{"formula": "RhCoAl2", "sg": "P4/mmm", "xc": "SevenNet-0 (machine-learned potential)", "remark": "without LO-TO splitting", "highest Γ-point phonon frequency [1/cm]": 351}
{"formula": "SiGeO4", "sg": "I4_1md", "case": "+1% uniaxial strain along [001]", "xc": "PBEsol", "remark": "without LO-TO splitting", "highest Γ-point phonon frequency [1/cm]": 876}
{"formula": "Pd2CoFe", "sg": "Pmmm", "xc": "EAM (force field)", "remark": "without LO-TO splitting", "highest Γ-point phonon frequency [1/cm]": 252}
{"formula": "ZrSiO4", "sg": "P21212", "experiment": "ZrSiO4 (zircon, tetragonal, I41/amd): highest zone-centre phonon = 1008 cm⁻¹ (Raman spectroscopy)", "xc": "PBEsol", "remark": "without LO-TO splitting", "highest Γ-point phonon frequency [1/cm]": 801}
{"formula": "zirconium chloride", "sg": "P2/c", "case": "-2.4% uniaxial strain along [100]", "xc": "PBE+D3(BJ)", "remark": "without LO-TO splitting", "highest Γ-point phonon frequency [1/cm]": 397}
{"formula": "SrAl6HfO12", "sg": "C2", "xc": "SevenNet-l3i5+D3(BJ) (machine-learned potential)", "remark": "without LO-TO splitting", "highest Γ-point phonon frequency [1/cm]": 1000}
{"formula": "Mg3Ag2CuY3", "sg": "Amm2", "xc": "PET-OMAD-S (machine-learned potential)", "remark": "without LO-TO splitting", "highest Γ-point phonon frequency [1/cm]": 283}
{"formula": "CsRbMg2Br6", "sg": "P-6m2", "xc": "PET-MAD-S 1.6+D3(BJ) (machine-learned potential)", "remark": "without LO-TO splitting", "highest Γ-point phonon frequency [1/cm]": 341}
{"formula": "hexagonal GST225", "experiment": "Ge2Sb2Te5 (alloy, P-3m1): highest zone-centre phonon = 173.4 cm⁻¹ (Raman scattering at 633 nm)", "xc": "rVV10", "remark": "without LO-TO splitting", "highest Γ-point phonon frequency [1/cm]": 158}
{"formula": "zinc(II) chloride", "sg": "R-3m", "xc": "r2SCAN+D3(BJ)-ATM", "remark": "without LO-TO splitting", "highest Γ-point phonon frequency [1/cm]": 262}
{"formula": "Bi5SbSe6", "sg": "P3m1", "xc": "SevenNet-0+D3(BJ) (machine-learned potential)", "remark": "without LO-TO splitting", "highest Γ-point phonon frequency [1/cm]": 169}
{"formula": "TiO2(B)", "sg": "C2/m", "case": "at 2 GPa", "experiment": "TiO2 (C2/m): highest zone-centre phonon = 857 cm⁻¹ (nanostructure, Raman spectroscopy)", "xc": "PBE", "remark": "without LO-TO splitting", "highest Γ-point phonon frequency [1/cm]": 827}
{"formula": "zirconium(III) nitride", "sg": "P6_3/mmc", "xc": "PBEsol", "remark": "without LO-TO splitting", "highest Γ-point phonon frequency [1/cm]": 459}
{"formula": "Zn2SeTe", "sg": "P3m1", "case": "-1.5% biaxial strain in the (11-20) plane, other dimensions held", "xc": "PET-MAD-S 1.6 (machine-learned potential)", "remark": "without LO-TO splitting", "highest Γ-point phonon frequency [1/cm]": 219}
{"formula": "magnesium tin nitride", "sg": "P3m1", "xc": "LAK", "remark": "without LO-TO splitting", "highest Γ-point phonon frequency [1/cm]": 669}
{"formula": "tin monocarbide", "sg": "P6_3mc", "xc": "PBE", "remark": "without LO-TO splitting", "highest Γ-point phonon frequency [1/cm]": 631}
{"formula": "MoWTe4", "case": "2D sheet, -1% biaxial strain in its plane", "xc": "Stillinger-Weber (force field)", "remark": "without LO-TO splitting", "highest Γ-point phonon frequency [1/cm]": 315}
{"formula": "Cd4S3Te", "sg": "P3m1", "case": "-1.2% biaxial strain in the (0001) plane", "xc": "PET-MAD-S 1.6 (machine-learned potential)", "remark": "without LO-TO splitting", "highest Γ-point phonon frequency [1/cm]": 296}
{"formula": "Ag2KCl3", "sg": "Immm", "xc": "r2SCAN", "remark": "without LO-TO splitting", "highest Γ-point phonon frequency [1/cm]": 223}
{"formula": "Cd6S3Se2Te", "sg": "Cm", "xc": "PET-OMat-S (machine-learned potential)", "remark": "without LO-TO splitting", "highest Γ-point phonon frequency [1/cm]": 268}
{"formula": "HgCdSeTe", "sg": "P3m1", "xc": "MACE-MPA-0 (machine-learned potential)", "remark": "without LO-TO splitting", "highest Γ-point phonon frequency [1/cm]": 171}
{"formula": "fluorite-type nickel disilicide", "case": "-3% uniaxial strain along [001]", "xc": "revPBE", "remark": "without LO-TO splitting", "highest Γ-point phonon frequency [1/cm]": 350}
{"formula": "GeSi2", "sg": "Imm2", "xc": "PET-OMAD-S (machine-learned potential)", "remark": "without LO-TO splitting", "highest Γ-point phonon frequency [1/cm]": 476}
{"formula": "HgMgS2", "sg": "P-4m2", "xc": "PBE", "remark": "without LO-TO splitting", "highest Γ-point phonon frequency [1/cm]": 331}